First-principles data

B2 YZn / GGA-PBEsol / volume per atom 21.8 Å³ per atom; vs measured: volume 22.90 Å³/atom (diffraction)